formula; symmetry; system; method; V/N [Å³ per atom]; measured
Al5Ni2; I4/mmm; uniaxial [110] strain of -1.2%; DFT-PBEsol; 14; -
η-InCu2; P63/mmc; -; DFT-PBEsol; 15; -
Ge2SbGaTe5; P3m1; -; rev-vdW-DF2; 28; -
CuSbC2O6; R-3; at 1.5 GPa; PET-MAD-S 1.6 (machine-learned potential); 11; -
Zn4TeSSe2; P3m1; -; DFT (LDA); 22; -
Li4GeO4; P-1; -; rigid-ion Morse (force field); 10; Li4GeO4 (Cmcm): volume = 9.60 Å³/atom (diffraction)
TiAl2BaO6; R32; at 4.5 GPa; DFT-PBE; 11; -
SnCuNi2; Amm2; -; DFT-PBE; 13; SnCuNi2 (Fm-3m): volume = 13.05 Å³/atom (diffraction)
Zr2Hf2C3N; R-3m; (0001)-plane biaxial strain: -1.2%; SevenNet-l3i5 (machine-learned potential); 13; -
tetragonal TiBaO3; P4mm; uniaxial [100] strain of -1%; DFT (LDA); 12; unstrained TiBaO3 (P4mm): volume = 12.86 Å³/atom (diffraction)
HfZr2TiO8; Cm; -; DFT-r2SCAN; 14; -
TaHfGeO6; Imm2; -; DFT-PBEsol; 10; -